First-principles data

Within PET-OMat-S (machine-learned potential), rhombohedral Ag3Au3Pb2 (R3m) is found to have an atomic volume of 20.8 Å³ per atom.
Within PET-MAD-S 1.6 (machine-learned potential), B2 RuSi (-1% uniaxial deformation along [110]) is found to have an atomic volume of 12.3 Å³ per atom.
orthorhombic Ag2PbPBr (Cmmm) was studied in GGA-PBE, where its D(E) averaged from about 0.2 eV below to about 0.2 eV above EF equals 0.314 states/eV per atom.
Nb3ZrO8 (I-42m) was studied in GGA-PBE (remark: doubtful), where its D(E) averaged from about 0.4 eV below to about 0.4 eV above EF equals 0.746 states/eV per atom.
trigonal CoNi2Sn6 (P-3m1) was studied in SevenNet-0 (machine-learned potential), where its GH equals 20.15 GPa, its Hill-averaged Young's modulus equals 55.98 GPa, its single-crystal elastic constant C11 equals 109.4 GPa, its single-crystal elastic constant C12 equals 69.28 GPa, its single-crystal elastic constant C13 equals 73.15 GPa and its single-crystal elastic constant C33 equals 104.6 GPa.
In the lab, Mg0.25Zn0.75O (alloy, wurtzite, P63mc) shows a band gap of 3.8 eV (film, 300 K, optical absorption). trigonal MgZn3O4 (P3m1) (-2.4% biaxial strain parallel to (0001)) was studied in GGA-PBEsol, where its theoretical electronic band gap equals 1.03 eV.
Within GGA-PBE, hexagonal AgBi2 (P6/mmm) is found to have a D(E) averaged from about 0.2 eV below to about 0.2 eV above EF of 0.454 states/eV per atom and a ⟨vF⟩ of 9.032 10⁵ m/s.
Within GGA-PBEsol, ε-Ag3Sn (Pmmn) (-1.2% biaxial strain in the (001) plane) (remark: doubtful) is found to have an energy difference ΔE with respect to the unstrained lattice of 2.068 meV per atom.
trigonal Sn2GeSe6 (P-31m) (+1.2% biaxial strain parallel to (0001)) was studied in LDA, where its energy difference ΔE with respect to the unstrained lattice equals 2.441 meV per atom and its average in-plane normal stress (+ tensile, − compressive) equals 1.289 GPa.
Within HSEsol, monoclinic TiSi2O6 (C2) (+1.6% uniaxial deformation along [010]) is found to have a theoretical lowest direct band-gap energy E_dir of 6.111 eV.
Within GGA-PBE, tetragonal Ba2TiSnO6 (P4/mmm) (-1% biaxial strain parallel to (110)) (remark: doubtful) is found to have a hole effective mass (harmonic mean over directions) of 1.137 mₑ.
rhombohedral FeCo2Ni (R-3m) was studied in GGA-PBEsol (remark: doubtful: it includes the strain energy of another functional's geometry), where its formation enthalpy equals 0.06 eV atom⁻¹.